Computed values

1. GaAl2N3, (010) film, about 14 Å thick ({110} on the underlying cubic axes), with Sc for the outermost Al: HSE computed smallest direct gap 3.226 eV
2. MgCd4Se5, (010) film, about 9 Å thick ({110} on the underlying cubic axes), with S for the outermost Se: HSE computed smallest direct gap 2.611 eV
3. SnZrSe4 (space group Cmc2_1, #36), free-standing 2D crystal, 2 layers: GLLB-SC computed smallest direct gap 1.339 eV
4. Ge3Si2C (11-20) (space group P3m1, #156), 9.2 Å film: HSE computed smallest direct gap 0.506 eV
5. TiBaSe3 (space group P3m1, #156): HSE computed smallest direct gap 1.359 eV [experiment: TiBaSe3 (P31c): band gap = 0.2 eV (lowest absorption edge in polarised infrared transmission)]
6. CaSr5O6 (010) (space group C2/m, #12), 10.8 Å film: r²SCAN computed smallest direct gap 2.227 eV
7. Al2Si2O7 (010) (space group C2/m, #12), 8.1 Å film: HSE computed smallest direct gap 6.508 eV
8. Bi2CsF7, slab cut parallel to the (100) plane, about 7 Å thick (on the ordered crystal's own axes), with H for the outermost F: HSE computed smallest direct gap 4.896 eV
9. BiAlO3 (space group Pnma), (100) surface, 8.1 Å film: HSE computed smallest direct gap 3.642 eV
10. ordered Rb0.8K0.2F (110) (space group I4/m, #87), 12.4 Å film: r2SCAN+rVV10 computed smallest direct gap 5.372 eV
11. LiCdBO3 (space group P-1): HSE computed smallest direct gap 4.298 eV
12. Zn2MgO3 (010) (space group Cc, #9), 4.8 Å film: GGA-PBEsol computed smallest direct gap 1.861 eV [experiment: Zn2MgO3 (alloy, P63mc): band gap = 3.99 eV (film, optical transmission)]
13. BaYCuSe3 (space group P21/m), (010) surface, 6.1 Å film: HSE computed smallest direct gap 1.926 eV
14. ZnAlPS, (11-20) film, about 13 Å thick (on the ordered crystal's own axes), with Sb for the outermost P: HSE computed smallest direct gap 2.416 eV
15. ordered CdSe0.5Te0.5 (010) (space group Pmc2_1, #26), 7.7 Å film: vdW-DF3-opt1 computed smallest direct gap 0.981 eV
16. MgBa2AsSb, slab cut parallel to the (100) plane, about 10 Å thick (on the ordered crystal's own axes), with Sr for the outermost Ba: HSE computed smallest direct gap 1.281 eV
17. Pb4S3Se (space group P21/m): HSE computed smallest direct gap 0.829 eV
18. Zn2MgP2 (11-20) (space group P-3m1, #164), 9.8 Å film: HSE computed smallest direct gap 1.404 eV
19. Al2CO (space group I-42d), (110) surface, 4.7 Å film: LDA computed smallest direct gap 0.751 eV
20. Ba2BiSbO6 (space group C2/m), (010) surface, 12.0 Å film: HSE computed smallest direct gap 2.785 eV
21. KN3 (11-20) (space group R-3m, #166), 6.2 Å film: SCAN+rVV10 computed smallest direct gap 4.228 eV
22. Sb2Te3 (110) (space group Fdd2, #43), 9.5 Å film: HSE computed smallest direct gap 1.162 eV
23. Rb2TlBr3 (space group Immm), (010) surface, 10.1 Å film: HSE12 computed smallest direct gap 5.081 eV
24. Ga5N2P3 (100) (space group Imm2, #44), 7.1 Å film: HSEsol computed smallest direct gap 2.356 eV
25. ordered Sn0.5Ge0.5Se2 (space group P2/m, #10), free-standing 2D crystal, 2 layers: r2SCAN+rVV10 computed smallest direct gap 0.621 eV
26. GaB4As5 (100) (space group Imm2, #44), 6.9 Å film: LAK computed smallest direct gap 0.893 eV
27. vacancy-ordered double perovskite Cs2HfBr6 (space group Fm-3m): r²SCAN computed smallest direct gap 3.697 eV
28. CaH2PbO2Br2 (space group Cm), (010) surface, 9.7 Å film: GGA-PBEsol (remark: doubtful: the cell isn't fully relaxed) computed smallest direct gap 3.034 eV
29. ordered RbCl0.8I0.2 (100) (space group C2/m, #12), 6.8 Å film: HSE computed smallest direct gap 4.208 eV
30. SnSi8C (010) (space group Cm, #8), 3.7 Å film: SCAN computed smallest direct gap 1.223 eV
31. Zn2Hg2S3Te (11-20) (space group P3m1, #156), 8.1 Å film: HSE computed smallest direct gap 1.823 eV
32. In5N2As2Sb (11-20) (space group R3m, #160), 8.0 Å film: HSE computed smallest direct gap 0.487 eV